Computed values

compound  symmetry  case  functional  remark  result  observed
tetragonal Ba2Sr2P2O  I4/mmm, #139  +1% biaxial strain in the (001) plane  hybrid DFT (HSE06)  -  lattice strain perpendicular to the (001) planes -0.519 %  -
cubic LiZrIrSi  F-43m, #216  -  DFT (PBEsol)  -  electron effective mass m* 0.44 m0  -
LaNiO3  R-3c  -  HISS  doubtful  mean atomic volume 11.2 Å3/atom  volume 11.30 Å³/atom (diffraction)
rhombohedral KAsF6  R-3, #148  +3% uniaxial strain along [0001]  GLLB-SC  -  theoretical band gap 9.48 eV  -
monoclinic RbNaMgO2  C2/c, #15  -1.5% biaxial strain in the (001) plane  hybrid DFT (HSE06)  -  theoretical direct band gap 4.316 eV; energy difference ΔE with respect to the unstrained lattice 2.375 meV/atom; mean in-plane stress (negative in compression) -1.522 GPa  -
orthorhombic TiW2C2  Immm, #71  -  hybrid DFT (HSE06)  -  Debye temperature from elastic constants 522.6 K  -
AgNi4Sn  F-43m  -  r2SCAN+rVV10  -  N(E) within ~0.4 eV of EF 1.024 states/eV per atom  -
cubic K2RuZnC6N6  Fm-3m, #225  -  MACE-MPA-0 (machine-learned potential)  -  lowest zone-centre optic mode frequency (negative when imaginary) -99.59 cm-1  -
cubic SrCu5  F-43m, #216  on the lattice of SrAu5  r2SCAN+SOC  -  theoretical band gap 0.00 eV  -
trigonal Al2BP3  P3m1, #156  at 3 GPa  PET-OMat-S (machine-learned potential)  -  mean atomic volume 17.3 Å3/atom  -
orthorhombic ordered In0.25Al0.75Sb  Pmm2, #25  -1.6% uniaxial strain along [100]  DFT (r2SCAN)  -  static k value 12.6  -
ZnIn2SiO6  R3  -  r2SCAN+D3(BJ)  -  theoretical band gap 2.57 eV  -